orthorhombic Cd₂ZnTe₃ (Imm2) (+1.5% uniaxial strain along [001]) was studied in optB86b-vdW, where its calculated VBM–CBM gap equals 0.6 eV.

Within PBEsol, Th2N2Se (I4/mmm) (on the lattice of Th2N2Te) is found to have a calculated VBM–CBM gap of 1.8 eV.

Measurements on GaP0.75As0.25 (alloy, F-43m) find a band gap of 2.12 eV (300 K, indirect, single-crystal epitaxial film, optical measurement). orthorhombic ordered GaP₀.₇₅As₀.₂₅ (Amm2) was studied in GW (G0W0@PBE), where its calculated VBM–CBM gap equals 1.9 eV.

Within HSE06, a 2D sheet of BiCl₃ is found to have a calculated VBM–CBM gap of 4.3 eV.

Within HSE06@PBE, rhombohedral Y₃AlO₆ (R-3) is found to have a calculated VBM–CBM gap of 6.2 eV.

Within LDA, tetragonal KCoO₂ (I-42d) is found to have a calculated VBM–CBM gap of 0.0 eV.

rhombohedral Cu₂Zn₃O₅ (R3m) was studied in PBE, where its calculated VBM–CBM gap equals 0.0 eV.

Measurements on Co3In2S2 (R-3m) find a band gap of 0 eV (a metal, no gap). shandite-type Co₃In₂S₂ was studied in LDA, where its calculated VBM–CBM gap equals 0.0 eV.

Within HSE06, tetragonal SrCaPbTiO₆ (I-4) (-1.5% biaxial strain in the (001) plane) is found to have a calculated VBM–CBM gap of 3.2 eV.

Within PBEsol, trigonal MgCdZn₂S₄ (P3m1) (-3% uniaxial strain along [0001]) is found to have a calculated VBM–CBM gap of 1.5 eV.

WMo3S8 (Pmm2) (+0.8% biaxial strain in the (001) plane) was studied in HSE06@PBE, where its calculated VBM–CBM gap equals 1.3 eV.

tetragonal Ga₂AlAs₃ (I-4m2) was studied in PBE, where its calculated VBM–CBM gap equals 0.9 eV.